DFT results

Experimentally, C (P63/mmc) has a volume of 8.82 Å³/atom (diffraction). Within rev-vdW-DF2, hexagonal graphite (carbon) is found to have a volume per atom of 8.7 A^3/atom.

tetragonal HfSnO₄ (I4₁/amd) was studied in DFT (r2SCAN), where its volume per atom equals 12.9 A^3/atom.

spinel ZnGa2O4 (Fd-3m) was studied in GFN1-xTB (tight binding), where its volume per atom equals 11.7 A^3/atom.

SrFI (P4/nmm) was studied in DFT-PBE (remark: doubtful), where its volume per atom equals 30.1 A^3/atom.

orthorhombic GeSe₂ (germanium(IV) selenide) (Fdd2) was studied in DFT-PBEsol, where its volume per atom equals 28.7 A^3/atom.

orthorhombic Na₃TaNb₂O₉ (Amm2) was studied in MACE-MPA-0+D3(BJ) (machine-learned potential), where its volume per atom equals 12.7 A^3/atom.

Measurements on LaTaO4 (Cmc21) find a volume of 13.63 Å³/atom (diffraction). monoclinic LaTaO₄ (lanthanum orthotantalate) (C2/m) was studied in MACE-MPA-0+D3(BJ) (machine-learned potential), where its volume per atom equals 16.7 A^3/atom.

orthorhombic ordered Sn₀.₅Si₀.₂₅Ge₀.₂₅O₂ (Immm) was studied in SevenNet-l3i5 (machine-learned potential), where its volume per atom equals 10.6 A^3/atom.

Within DFT (r2SCAN), LaLuO3 (P21/m) is found to have a volume per atom of 14.5 A^3/atom.

Within DFT-PBEsol, cubic BaSrZrSnO₆ (F4̄3m) is found to have a volume per atom of 14.1 A^3/atom.

Within DFT-PBE, trigonal TiCrAlC (P3̄m1) is found to have a volume per atom of 12.5 A^3/atom.

Within PET-OMat-S (machine-learned potential), orthorhombic Mn₃ZnCo₂Ga₂N₂ (Fmmm) is found to have a volume per atom of 11.3 A^3/atom.